DFT results

HSEsol predicts that PbGe5 in Imm2 has a volume of 24.8 Å³/atom.
GFN1-xTB (tight binding) gives Al3 Ga1 In1 P5 in Imm2 (+0.5% biaxial strain in the (001) plane) a volume of 22.6 Å³/atom.
rev-vdW-DF2 predicts that Hf1 S1 Se1 in P3m1 (1 + 1 superlattice) has a volume of 23.4 Å³/atom.
PBEsol+D3 gives zinc-blende gallium monoarsenide (-1% biaxial strain in the (110) plane) a volume of 22.4 Å³/atom. In experiments on unstrained GaAs (F-43m), the volume is 22.59 Å³/atom (diffraction).
rVV10 predicts that Ag1 Au1 S2 in C2/m (+1% uniaxial strain along [100]) has a volume of 21.5 Å³/atom.
DFT-LDA gives Hf3 S1 Te5 in P3m1 a volume of 26.3 Å³/atom.
r²SCAN gives HfPbGe2O8 in P2/m a volume of 11.3 Å³/atom.
GGA-PBEsol gives Ta2AsP3 in P1 a volume of 16.1 Å³/atom.
HSE12s gives ordered Zn$_{0.25}$Hg$_{0.75}$Te in Amm2 a volume of 33.5 Å³/atom.
DFT-LDA predicts that Au1 Ca1 Sr1 Zn1 in Amm2 has a volume of 25.9 Å³/atom.
MS0 predicts that F3 Na3 O3 Te1 in R3 has a volume of 13.3 Å³/atom.
HSE predicts that Ge1 Mn1 Zn1 in I4/mmm (remark: doubtful) has a volume of 17.0 Å³/atom.
PET-MAD-S 1.6+D3(BJ) (machine-learned potential) gives SrH2SeS in P3m1 a volume of 22.9 Å³/atom.
r²SCAN predicts that Cl2 Rb1 in I4/mmm has a volume of 35.3 Å³/atom.
rev-vdW-DF2 gives Ag1 Ta1 Zr1 in P4/nmm a volume of 19.0 Å³/atom.
r2SCAN+rVV10 predicts that Mn2 O6 Zr1 in P-31m (at 10 GPa) (remark: not the ground state) has a volume of 9.9 Å³/atom.